CsNdO2 (P63/mmc); HSEsol; volume: 19.5 Å³/atom; vs observed: volume = 20.03 Å³/atom (diffraction)
lithium aluminum telluride (I4̄2d, No. 122); HSEsol; volume: 29.2 Å³/atom
Ag₃Al₂InTe₆ (I4̄, No. 82); HSE06+D3; volume: 30.2 Å³/atom
AgCuIn₂Te₄ (I4̄, No. 82); HSE06+D3; volume: 30.6 Å³/atom
potassium tellurate (Cmce, No. 64); r²SCAN; volume: 14.8 Å³/atom; vs observed: K2TeO4 (Pnma): volume = 18.52 Å³/atom (diffraction)
C₂GaNb₃ (P6₃/mmc, No. 194); r²SCAN+rVV10; volume: 13.3 Å³/atom
AuRaSi₃Sr (Fmmm, No. 69); r²SCAN; volume: 25.9 Å³/atom
Ra2HoTaO6 (Fm-3m); r²SCAN; volume: 15.4 Å³/atom
AlLa₃O₆ (Cmc2₁, No. 36); r²SCAN; volume: 15.5 Å³/atom
Bi₇Ge₈RhTe₂₀ (P3m1, No. 156); r²SCAN+D4; volume: 30.8 Å³/atom
Gd3Rh2Tl3 (P-62m); r²SCAN; volume: 23.6 Å³/atom
Pd₈Ta (I4/mmm, No. 139); r²SCAN; volume: 15.1 Å³/atom
Co₃Ga₄ (R3̄m, No. 166); r²SCAN; volume: 12.8 Å³/atom
As₄Ca₃In₂ (Pnnm, No. 58); r²SCAN+rVV10; volume: 25.5 Å³/atom
HfMoSb₄ (Cm, No. 8); HSE; volume: 22.7 Å³/atom
AgCdCuSiTe₄ (I4̄, No. 82); HSE; volume: 29.9 Å³/atom